Simulation summary

We ran r2SCAN+U on triclinic Li6V5O12 in P1 and found that its atomic volume is 8.9 Å^3/atom.
We ran r2SCAN+U+rVV10 on KBaFe2Cl8 in P-1 and found that its atomic volume is 28.6 Å^3/atom.
We ran r2SCAN+rVV10 on orthorhombic Na2MoO2F4·H2O in P212121 and found that its atomic volume is 11.7 Å^3/atom. Measurements on it find a volume of 12.48 Å³/atom (173 K, diffraction).
We ran DFT (r2SCAN) on tetragonal CaNi2Ga2B in P4/mmm and found that its atomic volume is 14.4 Å^3/atom.
When tetragonal Rh5IrPd2 in I4/mmm is calculated with DFT (r2SCAN), the atomic volume is 14.1 Å^3/atom.
We ran DFT (r2SCAN) on Zr4MnBi in Pnma and found that its atomic volume is 22.1 Å^3/atom.
When monoclinic C15H18O7 in P21 is calculated with r2SCAN+rVV10, the atomic volume is 8.9 Å^3/atom.
We ran DFT (r2SCAN) on monoclinic K3Na2LiPoO6 in Cc and found that its atomic volume is 15.1 Å^3/atom.